{"compound": "CdHgSe2", "space_group": "P3m1", "method": "GGA-PBE", "E_form [eV per atom]": -0.4}
{"compound": "cubic TiCoBi", "space_group": "F-43m, No. 216", "method": "r²SCAN", "E_form [eV per atom]": -0.3}
{"compound": "ZrTeSe", "system": "2D form", "method": "MACE-MPA-0 (machine-learned potential)", "E_form [eV per atom]": -1.1}
{"compound": "tetragonal ordered Hf0.5Ti0.5O2", "space_group": "P-42_1m, No. 113", "method": "GGA-PBEsol", "E_form [eV per atom]": -3.4, "lab value": "HfTiO4 (orthorhombic alpha-PbO2 type, disordered, Pbcn): formation enthalpy -2034 kJ/mol (powder, 298 K, oxide-melt solution calorimetry with tabulated oxide enthalpies)"}
{"compound": "In3GaN4", "space_group": "P-43m", "method": "GGA-PBE", "E_form [eV per atom]": 0.0}
{"compound": "monoclinic Ru2CoNiSi8", "space_group": "C2/m, No. 12", "method": "MS2", "remark": "doubtful: it includes the strain energy of another functional's geometry", "E_form [eV per atom]": -0.2}
{"compound": "orthorhombic Al3As2Sb", "space_group": "Imm2, No. 44", "method": "PET-OMat-S (machine-learned potential)", "E_form [eV per atom]": -0.4}
{"compound": "cubic ordered CdTe0.75S0.25", "space_group": "P-43m, No. 215", "method": "GGA-PBE", "E_form [eV per atom]": -0.5}